Within HSE06 hybrid DFT, NaBiTi2O6 in P4mm, no. 99 is found to have a calculated maximum bandgap in the neighbourhood of the Fermi energy of 3.898 eV and a calculated highest occupied to lowest unoccupied eigenvalue gap of 3.898 eV. In the lab, Bi0.5Na0.5TiO3 (rhombohedral perovskite, R3c) shows a band gap of 3.07 eV (powder, UV-vis absorption).